CuIrBa2 (R3m, rhombohedral) by GGA-PBEsol → elastic stiffness c13 5.81 GPa, elastic stiffness c33 23.16 GPa, elastic stiffness c44 2.07 GPa, Drude ħω_p (rms average over x, y and z) 2.054 eV, in-plane Drude plasma frequency 1.674 eV, c-axis Drude plasma frequency 2.656 eV
Al7PAs4Sb2 (R3m, rhombohedral) by GGA-PBEsol → elastic stiffness c13 35.78 GPa, elastic stiffness c33 132.5 GPa, elastic stiffness c44 31.49 GPa, Poisson's ratio (Voigt–Reuss–Hill average) 0.271, HV (empirical estimate) 5.471 GPa, polycrystalline P-wave velocity 5.548 km s⁻¹
ordered CuIn0.5Al0.5Te2 (I-4, tetragonal) by GGA-PBEsol → elastic stiffness c13 44.45 GPa, elastic stiffness c33 72.77 GPa, elastic stiffness c44 31.12 GPa, Poisson's ratio (Voigt–Reuss–Hill average) 0.314, polycrystalline P-wave velocity 3.845 km s⁻¹, transverse elastic wave velocity in the polycrystal 2.001 km s⁻¹
lithium aluminum disulfide (R-3m, rhombohedral) by GGA-PBEsol → elastic stiffness c13 24.35 GPa, elastic stiffness c33 105.6 GPa, elastic stiffness c44 36.51 GPa, Poisson's ratio (Voigt–Reuss–Hill average) 0.205, polycrystalline P-wave velocity 7.142 km s⁻¹, transverse elastic wave velocity in the polycrystal 4.352 km s⁻¹
Ca2MgSe3 (P-3m1) by GGA-PBEsol → elastic stiffness c13 35.65 GPa, elastic stiffness c33 97.86 GPa, elastic stiffness c44 39.95 GPa, Poisson's ratio (Voigt–Reuss–Hill average) 0.241, polycrystalline P-wave velocity 5.064 km s⁻¹, transverse elastic wave velocity in the polycrystal 2.957 km s⁻¹
RbNa2PS4 (I-42m, tetragonal) by GGA-PBEsol → elastic stiffness c13 14.85 GPa, elastic stiffness c33 29.45 GPa, elastic stiffness c44 9.14 GPa, Poisson's ratio (Voigt–Reuss–Hill average) 0.323, polycrystalline P-wave velocity 3.949 km s⁻¹, transverse elastic wave velocity in the polycrystal 2.019 km s⁻¹
IrTa (P4/mmm, tetragonal) by GGA-PBEsol → elastic stiffness c13 223.0 GPa, elastic stiffness c33 497.4 GPa, elastic stiffness c44 150.6 GPa, Drude ħω_p (rms average over x, y and z) 7.686 eV, in-plane Drude plasma frequency 7.707 eV, c-axis Drude plasma frequency 7.644 eV
ordered Sc0.25Ga0.25Al0.5N (P3m1, trigonal) by GGA-PBEsol → elastic stiffness c13 113.0 GPa, elastic stiffness c33 300.4 GPa, elastic stiffness c44 59.53 GPa, Poisson's ratio (Voigt–Reuss–Hill average) 0.308, polycrystalline P-wave velocity 8.414 km s⁻¹, transverse elastic wave velocity in the polycrystal 4.436 km s⁻¹
MgBeGeSiAs4 (I-4) by HSE06 → elastic stiffness c13 51.83 GPa, elastic stiffness c33 113.5 GPa, elastic stiffness c44 52.79 GPa, Poisson's ratio (Voigt–Reuss–Hill average) 0.255, polycrystalline P-wave velocity 5.507 km s⁻¹, transverse elastic wave velocity in the polycrystal 3.158 km s⁻¹
ordered Cd0.25Hg0.25Zn0.5Te (P-42m, tetragonal) by GGA-PBEsol → elastic stiffness c13 38.33 GPa, elastic stiffness c33 61.80 GPa, elastic stiffness c44 25.06 GPa, Poisson's ratio (Voigt–Reuss–Hill average) 0.324, polycrystalline P-wave velocity 3.306 km s⁻¹, transverse elastic wave velocity in the polycrystal 1.686 km s⁻¹
Ni5Cd (P4/mmm) by GGA-PBEsol → elastic stiffness c13 171.9 GPa, elastic stiffness c33 212.0 GPa, elastic stiffness c44 112.6 GPa, maximum site-projected spin moment 0.640 Bohr magnetons, Poisson's ratio (Voigt–Reuss–Hill average) 0.343, polycrystalline P-wave velocity 5.331 km s⁻¹
AlGaLa (P-6m2, hexagonal) by WC → elastic stiffness c13 42.00 GPa, elastic stiffness c33 83.20 GPa, elastic stiffness c44 56.08 GPa, Poisson's ratio (Voigt–Reuss–Hill average) 0.207, polycrystalline P-wave velocity 4.983 km s⁻¹, transverse elastic wave velocity in the polycrystal 3.028 km s⁻¹
Cd2Zn3SeTe4 (R3m) by GGA-PBEsol → elastic stiffness c13 30.72 GPa, elastic stiffness c33 86.57 GPa, elastic stiffness c44 16.77 GPa, Poisson's ratio (Voigt–Reuss–Hill average) 0.322, polycrystalline P-wave velocity 3.592 km s⁻¹, transverse elastic wave velocity in the polycrystal 1.843 km s⁻¹
ZrYO2 (P4/mmm, tetragonal) by GGA-PBEsol → elastic stiffness c13 71.39 GPa, elastic stiffness c33 418.0 GPa, elastic stiffness c44 29.87 GPa, Drude ħω_p (rms average over x, y and z) 7.375 eV, in-plane Drude plasma frequency 7.708 eV, c-axis Drude plasma frequency 6.659 eV
Bi2Pb3S6 (R-3m, rhombohedral) by LDA → elastic stiffness c13 35.99 GPa, elastic stiffness c33 67.19 GPa, elastic stiffness c44 41.85 GPa, Poisson's ratio (Voigt–Reuss–Hill average) 0.248
Sc3FeRh2 (P4/mmm) by GGA-PBEsol → elastic stiffness c13 89.42 GPa, elastic stiffness c33 246.0 GPa, elastic stiffness c44 49.73 GPa, maximum site-projected spin moment 0.256 Bohr magnetons, Poisson's ratio (Voigt–Reuss–Hill average) 0.316, polycrystalline P-wave velocity 5.597 km s⁻¹
ordered Hf0.5Ti0.5In0.5Al0.5 (P4mm, tetragonal) by GGA-PBEsol → elastic stiffness c13 74.74 GPa, elastic stiffness c33 177.7 GPa, elastic stiffness c44 86.98 GPa, Drude ħω_p (rms average over x, y and z) 4.297 eV, in-plane Drude plasma frequency 4.965 eV, c-axis Drude plasma frequency 2.467 eV
Gd2AsO2 (I4/mmm) by HSE06 → elastic stiffness c13 34.14 GPa, elastic stiffness c33 136.2 GPa, elastic stiffness c44 13.25 GPa, maximum site-projected spin moment 6.923 Bohr magnetons, Poisson's ratio (Voigt–Reuss–Hill average) 0.339, polycrystalline P-wave velocity 3.946 km s⁻¹
Cd2MgSTe2 (I-4m2, tetragonal) by GGA-PBEsol → elastic stiffness c13 39.15 GPa, elastic stiffness c33 54.90 GPa, elastic stiffness c44 17.38 GPa, Poisson's ratio (Voigt–Reuss–Hill average) 0.363, polycrystalline P-wave velocity 3.600 km s⁻¹, transverse elastic wave velocity in the polycrystal 1.667 km s⁻¹
Mo3Te5Se (R3, rhombohedral) by r2SCAN+rVV10 → elastic stiffness c13 18.54 GPa, elastic stiffness c33 31.10 GPa, elastic stiffness c44 11.33 GPa, Poisson's ratio (Voigt–Reuss–Hill average) 0.246
CdLi2I4 (I-42m, tetragonal) by GGA-PBEsol → elastic stiffness c13 9.20 GPa, elastic stiffness c33 15.48 GPa, elastic stiffness c44 7.21 GPa, Poisson's ratio (Voigt–Reuss–Hill average) 0.303, polycrystalline P-wave velocity 1.959 km s⁻¹, transverse elastic wave velocity in the polycrystal 1.041 km s⁻¹
Zn2MgSe3 (P-4m2, tetragonal) by GGA-PBEsol → elastic stiffness c13 48.74 GPa, elastic stiffness c33 79.81 GPa, elastic stiffness c44 29.06 GPa, Poisson's ratio (Voigt–Reuss–Hill average) 0.329, polycrystalline P-wave velocity 4.385 km s⁻¹, transverse elastic wave velocity in the polycrystal 2.213 km s⁻¹
MgCeSn (I4/mmm) by GGA-PBEsol → elastic stiffness c13 23.05 GPa, elastic stiffness c33 118.5 GPa, elastic stiffness c44 23.30 GPa, maximum site-projected spin moment 0.745 Bohr magnetons, Poisson's ratio (Voigt–Reuss–Hill average) 0.247, polycrystalline P-wave velocity 4.130 km s⁻¹ [lab value: MgCeSn (Pnma): ordered moment = 1.45 μB (for Ce, 2 K, neutron powder diffraction)]
MgLaCuAu (R3m) by GGA-PBEsol → elastic stiffness c13 51.16 GPa, elastic stiffness c33 81.74 GPa, elastic stiffness c44 29.46 GPa, Drude ħω_p (rms average over x, y and z) 4.913 eV, in-plane Drude plasma frequency 5.521 eV, c-axis Drude plasma frequency 3.382 eV
AsSeCl (P3m1) by rev-vdW-DF2 → elastic stiffness c13 13.74 GPa, elastic stiffness c33 33.58 GPa, elastic stiffness c44 11.97 GPa, Poisson's ratio (Voigt–Reuss–Hill average) 0.249
Sn2BiNaO6 (R3, rhombohedral) by GGA-PBEsol → elastic stiffness c13 73.59 GPa, elastic stiffness c33 177.2 GPa, elastic stiffness c44 65.97 GPa, Poisson's ratio (Voigt–Reuss–Hill average) 0.282, polycrystalline P-wave velocity 5.398 km s⁻¹, transverse elastic wave velocity in the polycrystal 2.972 km s⁻¹
Al5GaN6 (P31m, trigonal) by GGA-PBEsol → elastic stiffness c13 103.7 GPa, elastic stiffness c33 368.7 GPa, elastic stiffness c44 106.4 GPa, Poisson's ratio (Voigt–Reuss–Hill average) 0.255, HV (empirical estimate) 17.74 GPa, polycrystalline P-wave velocity 9.735 km s⁻¹
ZrLiNO (P-6m2, hexagonal) by LDA → elastic stiffness c13 67.11 GPa, elastic stiffness c33 501.2 GPa, elastic stiffness c44 98.58 GPa, Poisson's ratio (Voigt–Reuss–Hill average) 0.333
InZnHf2 (P4/mmm, tetragonal) by GGA-PBEsol → elastic stiffness c13 87.72 GPa, elastic stiffness c33 160.8 GPa, elastic stiffness c44 76.03 GPa, Drude ħω_p (rms average over x, y and z) 4.390 eV, in-plane Drude plasma frequency 5.056 eV, bulk resistivity × MFP, directional mean 11.72 10⁻¹⁶ Ω m²
SnPtS4 (P-3m1) by rev-vdW-DF2 → elastic stiffness c13 20.87 GPa, elastic stiffness c33 26.96 GPa, elastic stiffness c44 14.13 GPa, Poisson's ratio (Voigt–Reuss–Hill average) 0.238
Sr2Ca2Bi2S (I4/mmm) by AM05 → elastic stiffness c13 12.86 GPa, elastic stiffness c33 81.40 GPa, elastic stiffness c44 17.66 GPa, Poisson's ratio (Voigt–Reuss–Hill average) 0.226, polycrystalline P-wave velocity 3.701 km s⁻¹, transverse elastic wave velocity in the polycrystal 2.203 km s⁻¹
H4PbNCl3 (R3) by GGA-PBEsol → elastic stiffness c13 23.47 GPa, elastic stiffness c33 40.19 GPa, elastic stiffness c44 9.46 GPa, Poisson's ratio (Voigt–Reuss–Hill average) 0.392, polycrystalline P-wave velocity 3.397 km s⁻¹, transverse elastic wave velocity in the polycrystal 1.430 km s⁻¹